CdHOBr (P6₃mc, No. 186), +1.5% (0001) biaxial strain / DFT-LDA / calculated band gap: 1.37 eV
Cu₃Ir (I4/mmm, No. 139) / r²SCAN / phonon-limited resistivity at 300 K: 19.9 μΩ cm
RhCuAl (P3̄m1, No. 164) / SevenNet-0 (machine-learned potential) (remark: doubtful: the cell is unstable against strain in DFT) / shear modulus (Hill average): 25.03 GPa / Young's modulus (Hill average): 71.50 GPa / elastic constant C11: 241.0 GPa / elastic constant C12: 158.9 GPa / elastic constant C13: 106.7 GPa / elastic constant C33: 266.8 GPa
GeSi₆C (R3m, No. 160), uniaxially strained by +2.4% along [11̄00], zero transverse strain / GGA-PBEsol / lowest optical phonon at the zone centre (negative if imaginary): 83.73 cm⁻¹
CuHg₂GaSeS₃ (P1, No. 1) / PET-OMAD-S (machine-learned potential) / formation energy: -0.38 eV/atom
GaAlN2 (R3m) / PBEsol on HSE06 bands + SOC / electron mobility at 300 K (mean over directions): 1411 cm²/(V s) / electron mobility at 300 K (in the basal plane): 1401 cm²/(V s) / electron mobility at 300 K (along c): 1431 cm²/(V s) / electron mobility at 300 K (along the stress): 1401 cm²/(V s) / electron mobility at 300 K (across the stress, on average): 1416 cm²/(V s) / hole mobility at 300 K (mean over directions): 65.55 cm²/(V s); vs lab value: Al0.5Ga0.5N (alloy, P63mc): electron mobility 74 cm²/(V s) (film, 4.4e+18 carriers per cm³, n-type, Si-In co-doped), electron mobility 33.6 cm²/(V s) (film, doped, 1.4e+18 carriers per cm³, 295 K, Hall mobility, van der Pauw Hall effect); Al0.5Ga0.5N (alloy, wurtzite, P63mc): hole mobility 2.7 cm²/(V s) (film, 2.2e+17 carriers per cm³, p-type, Mg-doped, on AlN/sapphire template)
ordered MgInI₀.₅Br₁.₅Cl (Fmmm, No. 69) / GGA-PBEsol (remark: doubtful) / hole mass (harmonic mean over directions): 0.488 m_e
Pb₃SnS₄ (C2/m, No. 12) / HISS / volume: 25.9 Å³/atom